## theta-tantalum(III) nitride (No. 187), (0001) in-plane biaxial strain of +1%, no out-of-plane cell relaxation
DFT (PBEsol) results
remark: without LO-TO splitting
highest zone-center phonon: 536 cm-1

## β-trisilicon tetranitride, -3% axial strain along [1-100] at fixed cross-section
DFT (PBE) results
remark: without LO-TO splitting
highest zone-center phonon: 1061 cm-1
lab value: unstrained Si3N4 (P63/m): highest zone-centre phonon 1047 cm⁻¹ (Raman)